DFT results

| compound | symmetry | system | functional | remark | result | expt. |
|---|---|---|---|---|---|---|
| tetragonal BeCdO2 | #122 | - | GW (G0W0 from r2SCAN) | - | calculated direct gap E_g,dir 3.181 eV | - |
| monoclinic BiBr3 | #12 | +0.5% equibiaxial strain in (001) | HSE06 | - | calculated direct gap E_g,dir 3.477 eV | - |
| half-Heusler TiPtGe | F-43m | +1.6% biaxial strain in the (001) plane, other dimensions held | r2SCAN | - | calculated direct gap E_g,dir 1.899 eV | - |
| rhombohedral HgMgS2 | #160 | under 4 GPa | PBEsol0 | - | calculated direct gap E_g,dir 2.431 eV | - |
| cubic AgBaBiCa | #216 | - | GW (G0W0 from HSE06) | - | calculated direct gap E_g,dir 0.680 eV | - |
| delafossite AgInO2 | R-3m | -2.4% uniaxial strain along [1-100] | HSEsol | - | calculated direct gap E_g,dir 2.580 eV; strain energy E_s 3.947 meV atom⁻¹; tension-positive uniaxial stress -3.653 GPa | unstrained AgInO2 (3-layer polytype, R-3m): smallest direct gap 3.0 eV (powder, diffuse reflectance) |
| trigonal Li3Sb2Y | #164 | - | r2SCAN | doubtful: the gap is so narrow that the bands may be crossed or inverted | calculated direct gap E_g,dir 1.139 eV | - |
| Sn4ZrS4Se6 | P3m1 | - | HSE06+D3(BJ) | - | calculated direct gap E_g,dir 1.757 eV | - |
| Na2CdO2 | I4/mmm | - | HSE06 | - | calculated direct gap E_g,dir 2.704 eV | - |
| monoclinic CdI3Na | #12 | - | r2SCAN+D3(BJ) | - | calculated direct gap E_g,dir 2.710 eV | - |
| SrCdO2 | R-3m | - | WC | - | calculated direct gap E_g,dir 2.063 eV | - |
| trigonal BeTe2Zn | #156 | -0.75% equibiaxial strain in (0001) | HSE06 | - | calculated direct gap E_g,dir 2.801 eV | - |